| formula | space group | system | method | remark | result | measured |
|---|---|---|---|---|---|---|
| Cu2Te3 (copper telluride) | R-3m, rhombohedral | - | DFT-LDA | doubtful: it includes the strain energy of another functional's geometry | enthalpy of formation 0.0 eV/atom | - |
| BaRh2B2 (barium rhodium boride) | I4/mmm, tetragonal | - | PET-OMat-S (machine-learned potential) | - | cell volume per atom 18 Å³/atom | volume = 17.24 Å³/atom (diffraction) |
| Ru-Co-Cu-Al compound Ru3CoCu6Al2 | Cm, monoclinic | uniaxially strained by +1.5% along [010] | DFT (PBEsol) | - | unit cell dimension a 13.39 angstrom; lattice constant b 4.027 angstrom; lattice constant c 6.108 angstrom; density 9.005 g cm⁻³; average distance from each atom to its closest neighbor 2.461 angstrom; shortest Cu–X distance (X in the first shell) 2.421 angstrom | - |
| C4HN5 | P2_1/c, monoclinic | - | r²SCAN+D3(BJ) | - | reciprocal of the direction-averaged inverse hole effective mass 5.282 m0 | - |
| W-Co-Zn compound WCo2Zn | P4/mmm, tetragonal | -0.8% biaxial strain parallel to (001) | SevenNet-l3i5 (machine-learned potential) | doubtful: it relaxed to a cell whose proportions differ from the given one's by over 8% | cell volume per atom 13 Å³/atom | - |
| C2P4O4Se3 | C2/c, monoclinic | - | rVV10 | - | enthalpy of formation -0.6 eV/atom | - |
| Pb5S2SeTe2 | I4mm, tetragonal | under 1.5 GPa pressure | r2SCAN meta-GGA | - | reciprocal of the direction-averaged inverse hole effective mass 0.198 m0 | - |
| Fe-Pt-Co-Ni compound Fe5PtCoNi3 | P4mm, tetragonal | -1.6% biaxial strain parallel to (001) | PBEsol+DMFT | - | maximum long-time d-shell magnetic moment in the paramagnetic phase 2.200 Bohr magnetons; largest instantaneous d-shell magnetic moment 2.568 Bohr magnetons | - |